Simulation summary

| Compound | Space group | System | Method | Remark | Result | experimental value |
|---|---|---|---|---|---|---|
| MnCoGe | P63/mmc | - | GGA-PBEsol | - | density of states N(E) averaged over approximately EF ± 0.2 eV 0.770 states/eV per atom; degree of spin polarisation around EF -10.67 %; maximum site-projected spin moment 2.498 μB | ordered moment 2.4 μB (hexagonal Ni2In-type, for Mn, NMR) |
| NiCu2Al3 | P-3m1 | (10-10) surface, 3.6 Å film | GGA-PBE | doubtful: it includes the strain energy of another functional's geometry | surface energy γ 1.5 J/m^2 | - |
| Li2SiO3 | Cmc21 | neutral native O interstitial, 48-atom cell, from the pure elements | r²SCAN | - | energy of formation 2.1 eV | - |
| Ag5CuSn2 | Pm | Cd on the Sn site (site 4 of 4), 12.5% Cd | r²SCAN | - | lattice constant a 7.829 Å; lattice parameter b 4.710 Å; c 7.874 Å; ⟨d⟩ from the doped site to its 12 NNs 2.938 Å; volumetric strain based on volume per atom -0.760 % | - |
| MgHg3ZnTe5 | Imm2 | (100) surface, 4.5 Å film | optB88-vdW | doubtful: it includes the strain energy of another functional's geometry | surface energy γ 0.3 J/m^2 | - |
| SnGeSi2O8 | Cmm2 | neutral O-site vacancy (next to 1 Ge and 2 Si), 24-atom cell, from the pure elements | MACE-MPA-0 (machine-learned potential) | - | energy of formation 4.6 eV | - |
| ScAlTa2O8 | Imm2 | N on the O site (site 1 of 4), 1 in 24 | GGA-PBE | - | lattice constant a 6.681 Å; lattice parameter b 6.687 Å; c 6.148 Å; ⟨d⟩ from the doped site to its 3 NNs 2.062 Å; volumetric strain based on volume per atom 0.533 % | - |
| In2TeSe | P63mc | free-standing 2D crystal, 3 layers | HSE | - | theoretical minimum direct band gap 1.252 eV | - |
| Si2N2O | Cmc21 | (110) surface, 14.2 Å film | RPBE | - | ionization potential 6.6 eV | - |
| WMo | Cmmm | (010) surface, 8.9 Å film | GGA-PBEsol | - | mean distance to the closest neighbouring atom 2.653 Å; geometric slab thickness excluding atomic radii 6.552 Å; minimum distance between any two atoms 2.634 Å | - |
| 1T-HfSe2 | P-3m1 | free-standing 2D crystal, 1 layer | r²SCAN | - | theoretical bandgap 0.9 eV | bulk HfSe2 (CdI2 type, P-3m1): band gap 1.13 eV (indirect, optical absorption) |
| InGa4AlN6 | P3m1 | neutral N-site vacancy (site 5 of 6), 36-atom cell, from the pure elements | SevenNet-l3i5 (machine-learned potential) | - | energy of formation 5.6 eV | - |
| In3GaSe4 | Pm | free-standing 2D crystal, 2 layers | optB88-vdW | - | me* 0.15 m₀ | - |
| HfSn4S7Se3 | P1 | P substituting for Se (site 1 of 3), 1 in 6 | PET-OMat-S+D3(BJ) (machine-learned potential) | - | substitution energy E_sub 1.6 eV | - |
| BAs | P63/mmc | sheet, 4 layers | rev-vdW-DF2 | - | mean distance to the closest neighbouring atom 1.956 Å; distance between the outermost atomic planes 10.98 Å; average spacing between neighboring layers 3.656 Å | - |
| CrAsSe4 | P2/m | - | rev-vdW-DF2 | - | lattice constant a 5.487 Å; lattice parameter b 3.590 Å; c 6.491 Å; crystallographic density Dx 5.752 g/cm³; mean distance to the closest neighbouring atom 2.492 Å; lattice parameter β (conventional cell) 91.55 degrees | - |